DFT results

compound	symmetry	functional	remark	result	lab value
LuAg3Br6	R-3m	r2SCAN+rVV10	-	heat of formation -0.96 eV atom⁻¹	-
inverse spinel copper ferrite	Imma, No. 74	r2SCAN+U	-	ρ 5.35 g/cm3; energy above the convex hull of competing phases 24 meV atom⁻¹	CuFe2O4 (spinel): density 5.42 g/cm³ (293 K)
Ru2TiP3	P2_1/c, No. 14	r2SCAN+rVV10	-	net spin moment 0.00 μ_B/atom	-
nickel diselenide (NiSe2)	P-3m1, No. 164	r2SCAN+rVV10	-	net spin moment 0.00 μ_B/atom	-
manganese phosphide (MnP)	P6_3/mmc, No. 194	r2SCAN meta-GGA	-	V/N 14.6 Å³ per atom	MnP (Pnma): volume 12.34 Å³/atom (diffraction)
V5O12 (120) surface	I-4, No. 82	r2SCAN meta-GGA	perhaps lowered by a distortion	surface energy per unit area 0.43 J m⁻²	-
GaMo2TaB4	Pmmm, No. 47	r2SCAN meta-GGA	-	V/N 10.3 Å³ per atom	-
aluminium vanadate (AlVO4)	F-43m, No. 216	HSE06 hybrid DFT	-	heat of formation -2.74 eV atom⁻¹	-
ScAlSiO5	P-1	r2SCAN meta-GGA	-	V/N 10.8 Å³ per atom	-
Co4Fe3	R-3, No. 148	r2SCAN meta-GGA	-	heat of formation -0.18 eV atom⁻¹	-
WMnMg2N4	P3m1, No. 156	r2SCAN meta-GGA	-	heat of formation -0.94 eV atom⁻¹	-
MoTiSi2	Pbam, No. 55	r2SCAN meta-GGA	-	V/N 15.0 Å³ per atom	-